Simulation summary

tetragonal PbTiO3 [P4mm], +0.8% uniaxial strain along [001]; DFT-PBE; atomic volume 14.1 Å³ per atom; vs experiment: unstrained PbTiO3 (P4mm): volume = 12.66 Å³/atom (90 K, diffraction)
SbNbO4 [P21/c], started as P21/c; DFT-PBEsol; minimum optical phonon frequency ω_min at the Γ point (imaginary modes negative) 51.41 cm-1; direction-averaged optical dielectric constant 6.168; polarization-averaged long-wavelength refractive index 2.484; vs experiment: SbNbO4 (stibiocolumbite, Pna21): refractive index = 2.44 (at 589 nm, middle principal value)